Simulation summary

TM predicts that the (010) surface of SrPt2InSb (space group P21/m) (4.5 Å film) has a work function of 3.18 eV.
MGGAC gives Ag$_3$VSe$_4$ (space group #215) a calculated widest gap near the Fermi level of 0.862 eV and a calculated gap between filled and empty levels of 0.862 eV.
HSE06 predicts that Cd$_2$Hg$_3$Te$_5$ (space group #8) has a calculated widest gap near the Fermi level of 0.517 eV and a calculated gap between filled and empty levels of 0.517 eV.
BEEF-vdW gives the MgScRhZn (110) surface (space group #216) (t$_{film}$ = 11.3 Å) a work function of 3.99 eV.
HSE06 predicts that the Au$_3$Cu (100) surface (space group #139) (t$_{film}$ = 5.9 Å) (remark: doubtful: it includes the strain energy of another functional's geometry) has a surface energy of 1.10 J/m2.
PBEsol gives Hf$_2$ZrCu$_5$ (space group #139) an energy of formation of -0.13 eV/atom.
LDA predicts that the C14 Nb$_2$Ni$_3$Si (10$\bar{1}$0) surface (t$_{film}$ = 12.5 Å) has a density of states within about 0.2 eV of the Fermi level of 1.407 states/eV per atom.
r2SCAN+rVV10 gives a 2D form of Ti$_2$Te$_2$P (space group #166) (1-layer) a calculated band gap of 0.00 eV. Measurements on bulk Ti2Te2P (rhombohedral tetradymite type, R-3m) find a band gap of 0 eV (metallic, no gap).
HSE06 predicts that the InGa$_2$P$_2$Sb (010) surface (space group #44) (t$_{film}$ = 8.2 Å) has an ionization energy of 4.70 eV.
HSEsol gives the Ge$_5$Si (100) surface (space group #12) (hydrogen-terminated film, 11.9 Å thick) a calculated band gap of 1.50 eV.
PBEsol gives the $\mathrm{Mg_{Fe}}$ defect in Fr$_3$FeF$_6$ (space group #225) (substituted fraction x = 1/4) a net spin moment of the cell of 14 μB and a largest spin moment on one atom of 3.757 μB.
PBEsol predicts that the (112̄0) face of rubidium potassium sodium arsenide (RbK₃Na₂As₂) (space group #156) (5.3 Å film) has a calculated smallest direct gap of 0.206 eV.
HSE06 predicts that the $\mathrm{V_{Sb}}^{0}$ defect (site 1 of 3) in Au$_5$Sb$_3$ (space group #25) (32-atom cell, Au-rich growth conditions) (remark: doubtful: it includes the strain energy of another functional's geometry) has a defect formation energy of 0.09 eV.
PBEsol predicts that the (001) surface of GaVO4 (space group C2/m) (12.4 Å film) has an electron affinity of 4.86 eV.
HSEsol predicts that the (110) surface of HfIrCoIn (space group F-43m) (9.0 Å film) has a calculated band gap of 0.00 eV.
WC+SOC gives the $\mathrm{In_{Ti}}$ defect in Ti$_2$GaN (space group #194) (with 25% indium) a density of states within about 0.4 eV of the Fermi level of 0.409 states/eV per atom.
r2SCAN predicts that the VSn$_2$ (11$\bar{2}$0) surface (space group #181) (t$_{film}$ = 11.3 Å) (remark: doubtful) has a work function of 4.06 eV.
r2SCAN predicts that the $\mathrm{Cd_{Ag}}$ defect in Ca$_3$Ag$_2$Zn (space group #12) (substituted fraction x = 1/8) has a density of states within about 0.4 eV of the Fermi level of 0.681 states/eV per atom.
HSEsol gives a neutral Zn-on-Mg antisite in MgIrZn (space group C2/m) (36-atom cell) a density of states within about 0.4 eV of the Fermi level of 0.400 states/eV per atom.
HLE17 predicts that the $\mathrm{S_{Se}}^{0}$ defect (site 1 of 5) in Ta$_2$W$_3$S$_5$Se$_5$ (space group #8) (calculated in a cell of 30 atoms) has a density of states within about 0.4 eV of the Fermi level of 0.267 states/eV per atom.
HLE17 gives the Hf$_2$FeCu (110) surface (space group #123) (t$_{film}$ = 8.8 Å) a density of states within about 0.2 eV of the Fermi level of 0.761 states/eV per atom, a spin polarisation near the Fermi level of 17.66 % and a largest spin moment on one atom of 1.856 μB.
HSE06 predicts that the YNbSi (100) surface (space group #129) (t$_{film}$ = 13.9 Å) has a work function of 3.79 eV.
r2SCAN gives the $\mathrm{Y_{Al}}^{0}$ defect in YZn$_2$Al$_2$ (space group #139) (calculated in a cell of 25 atoms) a density of states within about 0.4 eV of the Fermi level of 0.334 states/eV per atom.
PET-MAD-S 1.6 (machine-learned potential) gives Nb$_5$Se$_4$ (space group #87) a volume of 18.9 Å³/atom.